DFT (PBEsol) gives RbLiSO [P3m1] a volume of 22.2 Å³/atom.
DFT (PBEsol) gives In$_{2}$BiBr [Imm2] (biaxial ε$_{∥}$ = +1.5%, (001) plane) a volume of 30.5 Å³/atom.
DFT (PBEsol) predicts that ordered Si$_{0.5}$Ge$_{0.5}$ [I-4m2] has a volume of 16.6 Å³/atom.
DFT (PBEsol) gives Ti$_{2}$WPtSi$_{4}$ [Pm] (at p = 4 GPa) a volume of 14.3 Å³/atom.
In experiments on unstrained In (I4/mmm), the volume is 26.14 Å³/atom (diffraction). DFT (PBE) predicts that bct In (biaxial ε$_{∥}$ = +2.4%, (001) plane) has a volume of 28.0 Å³/atom.
PET-OMat-S (machine-learned potential) predicts that ScGaS$_{2}$Se [P2/m] has a volume of 22.7 Å³/atom.
Experiment gives MgSiO3 (Pnma) a volume of 8.13 Å³/atom (diffraction). DFT (PBEsol) gives bridgmanite (MgSiO3) [Pnma] a volume of 8.2 Å³/atom.
In experiments on RuAl (Pm-3m), the volume is 13.39 Å³/atom (diffraction). rSCAN predicts that RuAl [P-6m2] has a volume of 13.9 Å³/atom.
DFT (PBEsol) gives Mg2ZrTiO6 [Fm-3m] a volume of 12.2 Å³/atom.
Experimentally, V (Im-3m) has a volume of 13.85 Å³/atom (diffraction). DFT (PBEsol) gives hcp V [P63/mmc] a volume of 13.4 Å³/atom.
DFT (PBE) gives Ag2CuSn [Pmm2] (+2% biaxial strain in the (010) plane) a volume of 18.3 Å³/atom.
Stillinger-Weber (force field) gives ordered Hg$_{0.25}$Zn$_{0.75}$Te [Amm2] (uniaxially strained by -2% along [010]) a volume of 29.4 Å³/atom.
rigid-ion Morse (force field) gives ordered Sn$_{0.25}$Si$_{0.75}$O$_{2}$ [C2] a volume of 14.8 Å³/atom.
DFT (PBE) predicts that ordered Hf$_{0.5}$Ti$_{0.5}$Ge [Amm2] (biaxial ε$_{∥}$ = +1%, (001) plane) has a volume of 17.8 Å³/atom.
Experimentally, FeCO3 (R-3c) at ambient pressure has a volume of 9.75 Å³/atom (diffraction). DFT-LDA gives FeCO$_{3}$ [R-3c] (at p = 5 GPa) a volume of 8.7 Å³/atom.
In the lab, LaIrSi3 (I4mm) shows a volume of 17.99 Å³/atom (diffraction). DFT (PBEsol) gives LaIrSi$_{3}$ [I4mm] a volume of 17.8 Å³/atom.
DFT-LDA gives Ag$_{2}$In$_{2}$Si [Cm] (at p = 4 GPa) a volume of 18.0 Å³/atom.
DFT (PBE) predicts that Na$_{2}$CuClBr$_{2}$ [P3m1] has a volume of 23.4 Å³/atom.
Experimentally, unstrained CaAl2Ge2 (P-3m1) has a volume of 21.68 Å³/atom (293 K, diffraction). DFT-LDA predicts that CaAl2Ge2 [P-3m1] (+0.8% uniaxial strain along [0001]) has a volume of 20.6 Å³/atom.
r2SCAN meta-GGA predicts that AlBN$_{2}$ [P3m1] (biaxial ε$_{∥}$ = -1.5%, (0001) plane) has a volume of 7.9 Å³/atom.
WC predicts that Sb$_{4}$P$_{3}$I$_{3}$ [Pm] (at p = 4 GPa) has a volume of 26.4 Å³/atom.
SCAN predicts that NbSiC$_{2}$ [P3m1] has a volume of 12.3 Å³/atom.
Measurements on unstrained SrSi2 (P4332) find a volume of 23.26 Å³/atom (diffraction). optB88-vdW predicts that cubic SrSi$_{2}$ (biaxial ε$_{∥}$ = -4.5%, (111) plane) has a volume of 22.3 Å³/atom.
PBE+U predicts that SrLaCrO4 [P212121] has a volume of 14.6 Å³/atom.
revPBE predicts that ordered In$_{0.5}$Al$_{0.5}$N [P3m1] has a volume of 13.5 Å³/atom.
DFT (PBE) predicts that Ta$_{3}$SnO$_{6}$ [P6$_{3}$/mcm] has a volume of 14.5 Å³/atom.
DFT-LDA gives Na5F3Cl2 [R-3m] (at 3 GPa) a volume of 14.0 Å³/atom.
GFN1-xTB (tight binding) predicts that In5GaN6 [P31m] has a volume of 16.5 Å³/atom.
Experimentally, unstrained CoFe (Pm-3m) has a volume of 11.66 Å³/atom (diffraction). EAM (force field) predicts that CoFe [Amm2] (biaxial ε$_{∥}$ = -2.4%, (100) plane) has a volume of 11.0 Å³/atom.
Measurements on unstrained MoN (P63mc) find a volume of 10.01 Å³/atom (diffraction). DFT (PBE) gives NiAs-type MoN (biaxial ε$_{∥}$ = +0.75%, (0001) plane) a volume of 10.2 Å³/atom.
DFT (PBEsol) predicts that HfNb$_{2}$ [Fd-3m] has a volume of 19.2 Å³/atom.
rev-vdW-DF2 predicts that PbSi4CGe4 [R3m] has a volume of 20.9 Å³/atom.